Computed values

perovskite YTiO₃ by SCAN (remark: without LO-TO splitting) → highest-frequency Γ mode without LO–TO splitting 617 cm^-1; vs lab value: highest zone-centre phonon 650 cm⁻¹ (single crystal, 80 K, polarized Raman scattering)
Li₂In₂GeSe₆ [Cc, #9] by B3LYP → formation energy per atom -0.8 eV/atom
V₂AlC MAX phase by HSE06 → C33 350 GPa, C44 161 GPa, C66 136 GPa
half-Heusler MnNiSb [F-43m] by r²SCAN+rVV10 → net magnetic moment μ 1.3 μB/atom; vs lab value: saturation moment per atom 1.28 μB (C1b)